hybrid DFT (HSE06) gives rhombohedral NaAg$_2$BiBr$_6$ (space group R3) a calculated widest gap near the Fermi level of 3.467 eV and a calculated gap between filled and empty levels of 3.467 eV. r2SCAN+rVV10 predicts that Cd substituting for Al (site 2 of 2) in Sc2GaAl2N5 (space group R3m) (1 in 8) has a calculated widest gap near the Fermi level of 1.441 eV and a calculated gap between filled and empty levels of 0.000 eV. r2SCAN0 predicts that Mg3Nb6O11 (space group P-3m1) has a calculated widest gap near the Fermi level of 2.180 eV and a calculated gap between filled and empty levels of 2.180 eV. hybrid DFT (HSE06) gives a mercury atom occupying an indium lattice site in chalcopyrite AgInSe$_2$ (space group I$\bar{4}$2d) (1/10 substitution) a calculated widest gap near the Fermi level of 0.874 eV and a calculated gap between filled and empty levels of 0.000 eV. Experimentally, undoped AgInSe2 (I-42d) has a band gap of 1.23 eV (approximate value). r2SCAN+D3(BJ)-ATM predicts that orthorhombic ordered Ga$_{0.5}$Al$_{0.5}$P$_{0.25}$As$_{0.75}$ (space group Fmm2) has a calculated widest gap near the Fermi level of 1.650 eV and a calculated gap between filled and empty levels of 1.650 eV. hybrid DFT (HSE06) predicts that neutral sulfur on the selenium site (site 6 of 7) in trigonal ordered Mg$_{0.125}$Cd$_{0.875}$S$_{0.125}$Se$_{0.875}$ (space group P3m1) (supercell size: 48 atoms) has a calculated widest gap near the Fermi level of 1.664 eV and a calculated gap between filled and empty levels of 1.664 eV. hybrid DFT (HSE06) gives Pb6Sn2S7Se (space group Pmmm) a calculated widest gap near the Fermi level of 0.259 eV and a calculated gap between filled and empty levels of 0.259 eV. DFT (r2SCAN) predicts that ZrSi3O8 (space group Cmmm) has a calculated widest gap near the Fermi level of 3.500 eV and a calculated gap between filled and empty levels of 3.500 eV. hybrid DFT (HSE06) predicts that a cobalt atom occupying a zinc lattice site (site 4 of 7) in rhombohedral ordered Mg$_{0.125}$Zn$_{0.875}$O (space group R3m) (1/21 substitution) (remark: doubtful) has a calculated widest gap near the Fermi level of 2.090 eV. DD-RSH-CAM predicts that a neutral interstitial hydrogen atom in trigonal BaRhO$_6$I (space group P312) (supercell size: 27 atoms) (remark: doubtful) has a calculated widest gap near the Fermi level of 2.687 eV. HISS predicts that In6GaP4As3 (space group Cm) has a calculated widest gap near the Fermi level of 1.103 eV and a calculated gap between filled and empty levels of 1.103 eV. hybrid DFT (HSE06) predicts that a sulfur atom occupying an oxygen lattice site (site 2 of 4) in rhombohedral KIO$_3$ (space group R3) (1/24 substitution) has a calculated widest gap near the Fermi level of 3.748 eV and a calculated gap between filled and empty levels of 3.748 eV. Experiment gives undoped KIO3 (P1) an optical gap of 4.02 eV (single crystal, 298 K, optical absorption edge). DD-RSH-CAM predicts that InRhF6 (space group C2/m) has a calculated widest gap near the Fermi level of 7.775 eV and a calculated gap between filled and empty levels of 7.775 eV. WC predicts that a neutral Ge-on-Sr antisite in SrGeN2 (space group I-42d) (32-atom cell) has a calculated widest gap near the Fermi level of 1.728 eV and a calculated gap between filled and empty levels of 1.728 eV. r2SCAN0 gives Y substituting for In (site 1 of 2) in epsilon-InSe (space group P-6m2) (6.25% Y) a calculated widest gap near the Fermi level of 1.784 eV and a calculated gap between filled and empty levels of 1.784 eV. Experimentally, undoped InSe (P-6m2) has a band gap of 1.31 eV (4 K, near-band-edge photoluminescence peak). rev-vdW-DF2 predicts that alpha-As$_2$Te$_3$ has a calculated widest gap near the Fermi level of 0.360 eV and a calculated gap between filled and empty levels of 0.360 eV. In the lab, it shows a band gap of 0.43 eV. r2SCANh predicts that ZnAl$_2$O$_4$ spinel (space group Fd$\bar{3}$m) has a calculated widest gap near the Fermi level of 5.791 eV and a calculated gap between filled and empty levels of 5.791 eV. hybrid DFT (HSE06) gives tetragonal In$_2$Se$_5$ (space group I4/m) a calculated widest gap near the Fermi level of 2.026 eV and a calculated gap between filled and empty levels of 2.026 eV. HISS gives Pb substituting for Sn in Be2Sn2PAs3 (space group C2) (25% Pb) a calculated widest gap near the Fermi level of 1.119 eV and a calculated gap between filled and empty levels of 1.119 eV. hybrid DFT (HSE06) predicts that a gold atom occupying a zinc lattice site (site 1 of 2) in monoclinic ZnAs$_2$ (1/16 substitution) has a calculated widest gap near the Fermi level of 0.488 eV and a calculated gap between filled and empty levels of 0.000 eV. As measured, undoped ZnAs2 (P21/c) has a band gap of 0.92 eV. hybrid DFT (HSE06) gives Sr2SnO4 (space group Cmce) a calculated widest gap near the Fermi level of 4.673 eV and a calculated gap between filled and empty levels of 4.673 eV. Experiment gives it an optical gap of 4.6 eV (roughly, at an unstated temperature, by optical absorption). HSE12s gives tetragonal ordered In$_{0.25}$Ga$_{0.75}$N (space group I$\bar{4}$2m) a calculated widest gap near the Fermi level of 2.345 eV and a calculated gap between filled and empty levels of 2.345 eV. In experiments on In0.25Ga0.75N (alloy, P63mc), the band gap is 2.55 eV (film, 105 nm, 295 K, optical transmission). WC predicts that a neutral chromium vacancy defect (site 2 of 2) in rhombohedral CaCr$_2$HfO$_6$ (space group R3) (supercell size: 40 atoms) has a calculated widest gap near the Fermi level of 0.647 eV and a calculated gap between filled and empty levels of 0.310 eV. r2SCAN+D3(BJ) gives RuLaCa<sub>2</sub>O<sub>6</sub> (space group Pc) (remark: not the ground state) a calculated widest gap near the Fermi level of 1.149 eV and a calculated gap between filled and empty levels of 1.149 eV.